DFT results

LuCuSn (P6_3mc, No. 186) by vdW-DF-C09 => N(E) within ~0.2 eV of EF 0.157 states/eV per atom
TaWS2Te2 (P-6m2, No. 187) by PBE+D3(BJ) => unit-cell parameter a 3.375 Å, lattice parameter c 12.87 Å, volumetric mass density 8.947 g cm⁻³, average nearest-neighbour interatomic distance 2.601 Å
Co4InAlB4 (Cmmm, No. 65) by DFT (r2SCAN) => volumetric mass density 7.306 g cm⁻³, average nearest-neighbour interatomic distance 2.001 Å, unit-cell parameter a 2.979 Å, length of lattice vector b 11.30 Å, lattice parameter c 5.681 Å, average distance from the Co site to its 6 nearest neighbors 2.122 Å
InGa3N4 (Amm2, No. 38) by PBEsol0 => calculated band gap Eg 2.39 eV; vs measured: InGa3N4 (alloy, P63mc): band gap 2.55 eV (film, 105 nm, 295 K, optical transmission)